Computed values

Task: estimate the GGA-PBEsol result for BaZnOS (space group P6₃mc).
Answer: ΔEf -1.82 eV atom⁻¹

Q: What does r²SCAN give for Ga₃BNSb₃ (space group Amm2)?
A: The computed band gap is 0.00 eV.

Task: estimate the GGA-PBEsol result for NdSF (space group Cmme).
Answer: magnetic moment per atom 0.00 μ_B/atom

Task: estimate the DD-RSH-CAM+SOC result for Mg₄ZnTe₅ (space group R3m).
Answer: computed band gap 2.82 eV

Q: What does r²SCAN give for TaCu (space group P4/mmm)?
A: The ab-plane electron-phonon resistivity at 300 K is 12.10 uOhm cm, the e-ph resistivity at 300 K (I ∥ c) is 27.30 uOhm cm, the λe-ph is 0.611 and the electron mean free path at 300 K is 5.253 nm.

Q: What does GGA-PBEsol give for wurtzite MgSe (space group P6₃mc) (+0.75% uniaxial strain along [1-100])?
A: The computed lowest direct bandgap is 2.491 eV.
When unstrained MgSe (zinc blende, F-43m) is measured, the band gap is 4.05 eV (300 K).

Q: What does r²SCAN give for VRh₂Ni (space group P4/mmm) (remark: without LO-TO splitting)?
A: The highest-frequency Γ mode without LO–TO splitting is 256 1/cm.

Task: estimate the GGA-PBEsol result for CaAg₂Sn₃ (space group P6/mmm).
Answer: ΔEf -0.17 eV atom⁻¹

Q: What does r²SCAN give for MgZn₃STe₃ (space group Amm2)?
A: The unit-cell edge length a is 4.261 Å, the cell parameter along the b axis is 8.529 Å, the length of lattice vector c is 12.07 Å, the density is 4.811 g/cm³ and the average nearest-neighbor distance ⟨dNN⟩ is 2.549 Å.

Task: estimate the optB88-vdW result for ScPtCuIn (space group F4̄3m).
Answer: volume per atom 17.5 Å³/atom

Task: estimate the r²SCAN result for wurtzite SiC (+1.5% shear strain between [1-100] and [0001]) (remark: without LO-TO splitting).
Answer: highest-frequency Γ mode without LO–TO splitting 848 1/cm
Experiment gives unstrained SiC (3-layer polytype, F-43m) a highest zone-centre phonon of 795 cm⁻¹ (Raman).

Task: estimate the GGA-PBEsol result for LaRu2Ga2C (space group P4/mmm).
Answer: second-order elastic constant C33 240.3 GPa, second-order elastic constant C44 84.47 GPa, Poisson's ratio νH in the Hill approximation 0.245, longitudinal sound speed in the polycrystalline material 5.896 km/s, shear sound speed (polycrystalline) 3.428 km/s and Debye temperature from elastic constants 452.2 K